Simulation summary

Task: estimate the DFT (LDA) result for MoMnP2 (space group P-3m1).
Answer: V/N 13 Å3/atom

Q: What does MACE-MPA-0 (machine-learned potential) give for CoVO4 (space group Cmmm)?
A: The V/N is 10 Å3/atom.

Q: What does rev-vdW-DF2 give for MoVSn2Se8 (space group P2/m) (at 4 GPa)?
A: The V/N is 22 Å3/atom.

Q: What does MACE-MPA-0 (machine-learned potential) give for orthorhombic diniobium pentoxide (Nb₂O₅) (space group Pmmn, orthorhombic)?
A: The V/N is 15 Å3/atom.
Experimentally, Nb2O5 (C2/c) has a volume of 11.91 Å³/atom (diffraction).